DFT results

CsLuGeS4 [R-3]
functional: r2SCAN+rVV10
ΔE_f: -1.37 eV/atom

KTl5S3 [C2/m]
functional: r2SCAN+rVV10
ΔE_f: -0.55 eV/atom

ZrCo2Ge2 [I4/mmm]
functional: GGA-PBE
ΔE_f: -0.48 eV/atom

tetragonal K3LaSb2 [I-42d]
functional: r²SCAN
ΔE_f: -0.81 eV/atom

cubic AgBiS2 [Fd-3m]
functional: r²SCAN
ΔE_f: -0.31 eV/atom
experiment: AgBiS2 (phase not stated): formation enthalpy = -118.6 kJ/mol (298 K, EMF)

MgAl2H8 [P-3m1]
functional: vdW-DF-cx
ΔE_f: -0.03 eV/atom
experiment: formation enthalpy = -80.33 kJ/mol (powder, Calvet microcalorimetry)

cubic NaLi2Sb [Fm-3m]
functional: r2SCAN+rVV10
ΔE_f: -0.69 eV/atom

cubic ZrNi4Sb [F-43m]
functional: r²SCAN
ΔE_f: -0.33 eV/atom

monoclinic NpPt2Ge2 [P2_1/c]
functional: GGA-PBEsol
ΔE_f: -0.48 eV/atom

LiAg3SeS [P-6m2]
functional: r²SCAN
ΔE_f: -0.41 eV/atom

orthorhombic MnFeO3(OH) [Pmn2_1]
functional: r2SCAN+U
ΔE_f: -1.62 eV/atom

rhombohedral ordered Cs0.5Rb0.5I [R-3m]
functional: r²SCAN
ΔE_f: -1.75 eV/atom

cubic CsZnBr3 [Pm-3m]
functional: r2SCAN+rVV10
ΔE_f: -1.41 eV/atom

monoclinic RbSm(CO3)2 [C2/c]
functional: r2SCAN+rVV10
ΔE_f: -2.35 eV/atom

orthorhombic ordered ThSe1.5S0.5 [Pmn2_1]
functional: r2SCAN+rVV10
ΔE_f: -2.13 eV/atom

rhombohedral Ba3LaSb3 [R3c]
functional: r²SCAN
ΔE_f: -1.40 eV/atom

hexagonal CaZnOSe [P6_3mc]
functional: r²SCAN
ΔE_f: -2.01 eV/atom

Mg5Tl [Cm], no spin
functional: r²SCAN
ΔE_f: 0.00 eV/atom

hexagonal LiSrBi [P6_3/mmc]
functional: r²SCAN
ΔE_f: -1.00 eV/atom

cubic Rb2UTcO6 [Fm-3m]
functional: r²SCAN
ΔE_f: -2.46 eV/atom

tetragonal AlSbO4 [I4_1md]
functional: GGA-PBE
ΔE_f: -2.03 eV/atom

tetragonal CsNaV2O6 [I4/mmm]
functional: r²SCAN
ΔE_f: -2.50 eV/atom

Fe2OF3 [C2/m]
functional: r2SCAN+U
ΔE_f: -2.23 eV/atom

CrNi2B3 [Cmcm]
functional: GGA-PBE
ΔE_f: -0.32 eV/atom

Ce(CO3)F [P-62m]
functional: r²SCAN
ΔE_f: -2.87 eV/atom

tetragonal Y5Pt3Hg2Pb5 [I-4m2]
functional: r²SCAN
ΔE_f: -0.83 eV/atom

LaCeAl2O6 [R32]
functional: r2SCAN+U
ΔE_f: -3.70 eV/atom

KMo2F7 [P2/m]
functional: GGA-PBE
ΔE_f: -2.42 eV/atom

rhombohedral Gd2ThO2N2 [R-3m]
functional: r²SCAN
ΔE_f: -2.72 eV/atom

tetragonal Cs2MnPdCl6 [I4/mmm]
functional: r2SCAN+U+rVV10
ΔE_f: -1.63 eV/atom

Lu2Hf2O7 [P-1], no spin
functional: r²SCAN
ΔE_f: -3.82 eV/atom

orthorhombic SO2 [Aea2]
functional: r2SCAN+D4
ΔE_f: -1.06 eV/atom